DFT results

Within LDA, the Hg-Ir-Li compound HgIrLi2 (I4/mmm) is found to have a mean atomic volume of 13.5 Å³/atom. the Ni-Cu-Zn compound Ni3Cu2Zn3 (Immm) (+3% biaxial strain parallel to (001)) was studied in PET-OMat-S (machine-learned potential), where its mean atomic volume equals 12.5 Å³/atom. Within BLYP, the scandium manganese phosphide ScMn2P2 (I4/mmm) is found to have a mean atomic volume of 14.1 Å³/atom. the Pt-Ag-Au compound Pt2Ag5Au5 (Pmmm) (uniaxial [010] strain of +1%) was studied in PBEsol, where its mean atomic volume equals 16.5 Å³/atom. Within r2SCAN, the Sr-La-Ga compound SrLaGa8 (C2/m) is found to have a mean atomic volume of 20.7 Å³/atom. Within rev-vdW-DF2, AlGa3TeSe3 (P3m1) is found to have a mean atomic volume of 26.4 Å³/atom. Within LDA, Zn4S2SeTe (P3m1) is found to have a mean atomic volume of 21.2 Å³/atom. Within LDA, A15 Nb3Si (Pm-3n) (+2.4% biaxial strain in the (111) plane) is found to have a mean atomic volume of 16.3 Å³/atom. Experimentally, unstrained Nb3Si (Pm-3m) has a volume of 18.79 Å³/atom (diffraction).